Calculated properties

| formula | space group | system | experiment | functional | remark | result |
|---|---|---|---|---|---|---|
| hexagonal HfTaPd<sub>6</sub> | P6<sub>3</sub>/mmc, No. 194 | neutral Hf-site vacancy, 48-atom cell, from the pure elements | - | PBEsol | - | energy of formation 2.57 eV |
| rhombohedral AgSb<sub>2</sub>Te<sub>4</sub> | R-3m, No. 166 | - | - | HSE06+D3(BJ) | - | theoretical band gap 0.00 eV |
| monoclinic Lu<sub>2</sub>Si<sub>2</sub>O<sub>7</sub> | C2/m, No. 12 | - | Young's modulus 178 GPa | SevenNet-0 (machine-learned potential) | - | shear modulus (VRH average) 63.86 GPa; E<sub>VRH</sub> 167.6 GPa; ν (Hill average) 0.312; speed of sound (longitudinal, polycrystalline) 6.163 km/s; polycrystalline shear wave velocity 3.222 km/s; θ<sub>D</sub> from the mean sound velocity 459.8 K |
| ordered W0.5Mo0.5CuAl4 | No. 149 | Ga atom occupying an Al lattice site (Ga(Al)) (next to 6 Al, 3 Cu and 3 W), 1 out of 24 | - | HSEsol | - | DOS near E<sub>F</sub> (about ±0.4 eV) 0.422 states/eV per atom |
| AuCuF6 | P21/c | (010) surface, 13.8 Å film | - | HSE06 | - | workfunction 8.95 eV |
| Sc<sub>2</sub>PdCu<sub>2</sub> | - | thin film exposing the (110) face, about 12 Å thick (on the ordered crystal's own axes) | - | vdW-DF3-opt1 | - | DOS near E<sub>F</sub> (about ±0.2 eV) 0.605 states/eV per atom |
| rhombohedral NaZrS<sub>2</sub> | R-3m, No. 166 | (11-20) slab, 3.6 Å film | - | TM | - | theoretical band gap 0.00 eV |
| RuMn3S6 | R-3 | Zn substituting for Mn (site 1 of 2), 1 in 9 | - | PET-OMat-S (machine-learned potential) | not the ground state | ΔE<sub>sub</sub> 0.66 eV |
| monoclinic RbGeFBr<sub>2</sub> | P2<sub>1</sub>/m, No. 11 | substitutional In impurity at the Ge site, 1 in 6 | - | r²SCAN | - | net spin magnetisation per cell 1 Bohr magnetons; maximum local spin moment 0.135 Bohr magnetons |
| β1-Ni<sub>3</sub>Si | - | substitutional Na impurity at the Si site, 1 in 8 | - | HSE06 | doubtful: the cells may be in different spin or electronic states, so their differences needn't come from the stated change | DOS near E<sub>F</sub> (about ±0.4 eV) 0.194 states/eV per atom |
| hexagonal CaLaPd<sub>4</sub>Ge<sub>2</sub> | P-6m2, No. 187 | - | - | r²SCAN+SOC | doubtful: it includes the strain energy of another functional's geometry | formation enthalpy -0.76 eV/atom |
| Ti2WCo3Al2Ge | Pm | - | - | r²SCAN | doubtful: the cell and its end members may not have kept one structure | mixing enthalpy with respect to Amm2 Ti<sub>2</sub>WCo<sub>3</sub>Ge<sub>3</sub> and Amm2 Ti<sub>2</sub>WCo<sub>3</sub>Al<sub>3</sub> -8.262 meV/atom |
| triclinic Sn<sub>5</sub>Ge<sub>2</sub>Si<sub>5</sub> | P1, No. 1 | substitutional Tl impurity at the Sn site (site 1 of 5), 1 in 10 | - | PBEsol | - | ΔE<sub>sub</sub> 0.82 eV |
| monoclinic MgAgF<sub>4</sub> | P2<sub>1</sub>/c, No. 14 | - | - | mTASK | - | DOS near E<sub>F</sub> (about ±0.4 eV) 0.288 states/eV per atom |
| In2HfCl2Br4 | C2/m | (110) surface, 11.7 Å film | - | HSE06 | - | mean distance to the closest neighbouring atom 2.693 Å; separation of the film's two opposite outermost atomic planes 9.401 Å; shortest interatomic distance 2.435 Å |
| tetragonal K<sub>2</sub>NaCdF<sub>6</sub> | I4/m, No. 87 | - | - | PET-MAD-S 1.6 (machine-learned potential) | - | min. optical phonon freq. at Γ (imag. as negative) 36.31 cm-1 |